formula & symmetry & measured & method & remark & result \\
\hline
Co2Ni4Pd3 & C2/m & - & r²SCAN & - & magnetic moment 0.88 μB per atom \\
SrAg9Bi2 & R-3m & - & r²SCAN & - & width of the hyperbolic region 0.00 eV; average interband dielectric loss factor ε″ over the 800–2500 nm band 43 \\
Sc5Al2Te2 & Cmce & - & r²SCAN & - & g(EF) 0.85 per eV per atom \\
Mg2Ga2Al3 & C2/m & - & r²SCAN & - & width of the hyperbolic region 0.00 eV; average interband dielectric loss factor ε″ over the 800–2500 nm band 55 \\
MnCo3Zn2 & Cmmm & - & r²SCAN & - & 3d orbital population per Mn atom (occupied states) 5.8; occupied Mn 3d band centre relative to EF -2.09 eV; 3d orbital population per Co atom (occupied states) 8.0; occupied Co 3d band centre relative to EF -2.04 eV; 3d orbital population per Zn atom (occupied states) 9.9; occupied Zn 3d band centre relative to EF -7.36 eV \\
Rb2PmTbO4 & P2/m & - & r²SCAN & 4f levels left out & calculated minimum direct energy gap 3.93 eV \\
LaMg9Zn2 & I41/amd & - & r²SCAN & - & g(EF) 0.39 per eV per atom \\
Rb2PtH2 & I4/mmm & - & HSE & - & calculated minimum direct energy gap 2.92 eV; calculated Eg^SOC 2.57 eV; calculated smallest direct gap including spin–orbit coupling (SOC) 2.57 eV \\
InZrBr5 & C2/c & - & r²SCAN+rVV10 & - & mean atoms-in-molecules (AIM) basin volume for In 31.5 Å^3; mean atoms-in-molecules (AIM) basin volume for Zr 12.9 Å^3; mean atoms-in-molecules (AIM) basin volume for Br 36.2 Å^3 \\
Sc2Pd2Ge3 & Cmcm & - & r²SCAN & - & real permittivity ε′ at 633 nm 4.7; imaginary part of the relative permittivity at 633 nm 21 \\
Y5In3Al & P63/mcm & - & r²SCAN & - & formation enthalpy -0.54 eV per atom \\
β-Be & - & - & r²SCAN & - & free-carrier plasma frequency 7.43 eV; rms Fermi velocity ⟨v_F²⟩^(1/2) 12.1 ×10⁵ m/s; product of electrical resistivity ρ and carrier mean free path λ 11.2 ×10⁻¹⁶ Ω m² \\
CsHg2AlSe4 & I222 & - & r²SCAN+rVV10 & - & energy separation between the two highest valence bands 0.06 eV \\
C12H14MnN4O14 & P-1 & - & HSE & - & largest sphere-integrated Mn moment magnitude 4.18 μ_B \\
CBrF3 & P21/c & - & r²SCAN+rVV10 & - & conduction-band effective mass at 4° from [10−1] 3.0 m₀; electron effective mass along b 3.1 m₀; conduction-band effective mass at 3° from [101] 6.8 m₀ \\
AgAu7 & Fm-3m & - & r²SCAN & - & electric field gradient Vzz at Ag 0.00 ×10²¹ V/m² \\
ThRhAs & P63mc & - & r²SCAN & - & mean atomic volume 20.9 Å³ per atom \\
NaRhSe2 & P-3m1 & - & r²SCAN & - & m* of holes parallel to the (001) plane 1.2 m₀; hole effective mass along c 2.8 m₀ \\
Ca2Ir & I4/mcm & - & r²SCAN & - & B0 56 GPa \\
MgAu5Al & P4/mmm & - & r²SCAN & - & imaginary part of the interband dielectric function at 0.5 eV 83; imaginary part of the interband dielectric function at 0.75 eV 71; imaginary part of the interband dielectric function at 1 eV 31; imaginary part of the interband dielectric function at 1.25 eV 23; imaginary part of the interband dielectric function at 1.5 eV 20; imaginary part of the interband dielectric function at 2 eV 9.4 \\
SrMgAuGe2 & I-4m2 & - & r²SCAN & - & lightness (L*) 72; a* (CIELAB colour) -2; colour coordinate b* -1; C* 2 \\
Cu2SnTe2 & C2/c & - & r²SCAN+rVV10 & - & mean atoms-in-molecules (AIM) basin volume for Cu 16.0 Å^3; mean atoms-in-molecules (AIM) basin volume for Sn 24.5 Å^3; mean atoms-in-molecules (AIM) basin volume for Te 36.7 Å^3 \\
Cu3O2(SeO4) & Cmc21 & - & r²SCAN & - & mean atomic volume 11.7 Å³ per atom \\
VAgGa & P4/nmm & - & r²SCAN & - & magnetic moment 0.00 μB per atom \\
La11Co5In & C2/m & - & r²SCAN & - & free-carrier plasma frequency 1.83 eV; rms Fermi velocity ⟨v_F²⟩^(1/2) 2.21 ×10⁵ m/s; product of electrical resistivity ρ and carrier mean free path λ 35.3 ×10⁻¹⁶ Ω m²; smallest intraband plasma frequency 1.57 eV; largest principal plasma frequency 2.14 eV; best-axis ρλ 26.8 ×10⁻¹⁶ Ω m² \\
Ca3Au4Sn & R-3m & - & r²SCAN & - & total DOS at the Fermi energy calculated with SOC 0.43 per eV per atom \\
PaMo2O8 & Cm & - & r²SCAN shifted to the HSE06 gap & - & RI (long-wavelength limit) 2.14; high-frequency relative permittivity 4.56; refractive index at 589 nm 2.40; birefringence Δn at long wavelengths 0.141; birefringence at 589 nm 0.397; E_onset (direct absorption, α = 1/μm) 1.82 eV \\
Cu2PtS4 & Imma & - & HSE & - & calculated bandgap 0.00 eV \\
Cu2Nb3Se6 & Cmc21 & - & r²SCAN & - & NN Cu–Se separation 2.32 Å; NN Nb–Se separation 2.59 Å \\
LaPt4Ge12 & Im-3 & Debye temperature = 209 K (polycrystal, calorimetric, T^3 term of heat capacity at 3-10 K) & r²SCAN & metallic, and in good metals electrons carry most of the heat & electronic part of the thermal conductivity at room temperature derived from the electrical resistivity via the W–F law 7.6 W/m·K; K/μ 5.04; longitudinal speed of sound 4.04 km/s; transverse elastic wave velocity vt 1.60 km/s; average sound speed v_avg 1.81 km/s; θ_Debye 202 K; minimum lattice contribution to the thermal conductivity 0.56 W/m·K \\
KGeAs & P63mc & - & r²SCAN with spin–orbit coupling & - & valence-band spin-splitting energy 58 meV; conduction-band spin splitting 0.00 meV; conduction band spin splitting parameter αc 0.25 eV Å \\
LaNiIr & P-6m2 & - & r²SCAN & - & imaginary part of the interband dielectric function at 3 eV 19; imaginary part of the interband dielectric function at 5 eV 8.0 \\